Computed values

MgZn3O4 (I-42m), +0.75% biaxial strain in the (100) plane by PET-OMat-S (machine-learned potential) -> volume 12 Å³/atom
AlB7N8 (Imm2) by DFT-LDA -> volume 9 Å³/atom
Sn2SiGeSe8, 2D sheet by hybrid DFT (HSE06) -> calculated lowest direct bandgap 0.845 eV
AuCuSnBi intermetallic (P2/m), uniaxially strained by -0.8% along [010] by MACE-MPA-0 (machine-learned potential) -> E(ε) − E(0) 0.196 meV per atom, uniaxial stress (tension positive) -0.341 GPa
GaAl2PAs2 (P3m1), uniaxially strained by -0.75% along [0001] by PET-MAD-S 1.6 (machine-learned potential) -> volume 22 Å³/atom
Ba3Sn2Te7 (I4/mmm), at 2 GPa by MACE-MPA-0 (machine-learned potential) -> volume 36 Å³/atom
Ce2TiO6 (P-3m1) by DFT (PBEsol) -> lowest zone-center optical phonon frequency (negative if imaginary) -253.6 cm^-1
wurtzite SiGe (P6_3mc) by DFT-LDA -> E_f 0.0 eV/atom
Pb10S9Se (C2/m) by DFT-LDA (remark: doubtful: it includes the strain energy of another functional's geometry) -> E_f -0.6 eV/atom
Pb2SeTe (R-3m) by optB86b-vdW -> calculated band gap E_g 0.5 eV [experimental value: PbSe0.5Te0.5 (alloy, Fm-3m): band gap 0.3 eV (300 K, optical gap)]
LuAlO3 (P63/mmc) by DFT (r2SCAN) -> calculated lowest direct bandgap 4.559 eV
wurtzite aluminum antimonide by DFT (PBEsol) -> lowest zone-center optical phonon frequency (negative if imaginary) 44.22 cm^-1
Mn2CdZn intermetallic (P4/mmm) by DFT (PBE) (remark: doubtful) -> mean distance d_avg of the 14 nearest atoms from the Cd site 3.005 angstrom
InGaAlSb3 (P3m1) by DFT (r2SCAN) -> volume 31 Å³/atom
TiSiO4 (titanium orthosilicate) (F-43m) by AM05 (remark: without LO-TO splitting) -> top zone-centre optical mode 1062 cm^-1
SnZrSi2O8 (Amm2), pressurized to 1.5 GPa by DFT (PBE) (remark: doubtful) -> hole eff. mass (directional harmonic avg.) 2.117 m0
Cs2Ga2Br3F3 (R3m) by PET-MAD-S 1.6 (machine-learned potential) -> lowest zone-center optical phonon frequency (negative if imaginary) -40.48 cm^-1
ScLuAl2O6 (scandium lutetium aluminum oxide) (P-3m1) by DFT (PBEsol) -> volume 11 Å³/atom
CoNiSi2 (cobalt nickel silicide) (Pmn2_1) by GFN1-xTB (tight binding) -> volume 13 Å³/atom
NiAuIn intermetallic (P3m1) by SevenNet-0 (machine-learned potential) -> C11 133.7 GPa, C12 117.6 GPa, C13 96.06 GPa, C33 107.8 GPa, C44 5.65 GPa
Zn2PI, 2D sheet by PBE0@PBE -> calculated lowest direct bandgap 2.833 eV
zircon-type LuVO4 (I41/amd), +4.5% uniaxial strain along [001], other dimensions held by PET-OMat-S (machine-learned potential) -> E(ε) − E(0) 21.23 meV per atom, uniaxial stress (tension positive) 10.75 GPa
Mo4S3Se4Te (Cm), +1.6% uniaxial strain along [010] by PBE+D3(BJ) (remark: doubtful) -> CBM effective mass 0.65 m0
InTe (indium monotelluride) (P6_3/mmc) by r2SCAN+rVV10+SOC -> C13 9.62 GPa, C33 30.07 GPa, C44 8.43 GPa, Poisson's ratio (Hill) 0.257